Q: What does LDA give for Ir1 Ni1 Sr1 (Imma) (+1.6% strain applied along the [100] axis)?
A: The electronic density of states near the Fermi level (within about 0.2 eV) is 0.785 states/eV per atom.

Task: estimate the LDA result for Al2 In6 O1 (Fm-3m).
Answer: electronic density of states near the Fermi level (within about 0.2 eV) 0.458 states/eV per atom

Task: estimate the PBEsol result for Fe3 Ni3 Pt2 (R3m).
Answer: electronic density of states near the Fermi level (within about 0.2 eV) 0.995 states/eV per atom, spin polarization P close to the Fermi level -61.41 % and largest atomic spin magnetic moment 2.749 μB

Task: estimate the LDA result for Co5 Ru1 W2 (Amm2) (-3% strain applied along the [010] axis).
Answer: electronic density of states near the Fermi level (within about 0.2 eV) 0.849 states/eV per atom, E_strain 16.92 meV per atom and applied uniaxial stress (σ > 0 for tension) -16.40 GPa

Task: estimate the r2SCAN result for Zr3Fe2Cu (P4/mmm).
Answer: electronic density of states near the Fermi level (within about 0.2 eV) 0.549 states/eV per atom

Q: What does PBEsol give for Co3 Fe1 Mn1 Ni3 (P4mm) (+1.2% equibiaxial strain in (001))?
A: The electronic density of states near the Fermi level (within about 0.2 eV) is 1.181 states/eV per atom, the spin polarization P close to the Fermi level is -3.13 %, the largest atomic spin magnetic moment is 2.651 μB, the E_strain is 2.017 meV per atom and the average in-plane stress (σxx + σyy)/2 (tensile > 0) is 2.912 GPa.

Q: What does PBEsol give for L21 TiCo2Al?
A: The electronic density of states near the Fermi level (within about 0.2 eV) is 0.534 states/eV per atom, the Fermi-surface average of vF is 2.753 10⁵ m/s, the spin polarization P close to the Fermi level is 48.91 % and the largest atomic spin magnetic moment is 0.569 μB.
Measurements on TiCo2Al (Fm-3m) find an ordered moment of 0.35 μB (for Co).

Q: What does OFR2 give for Al1 Cu1 Rh2 (P2/m)?
A: The electronic density of states near the Fermi level (within about 0.2 eV) is 0.604 states/eV per atom.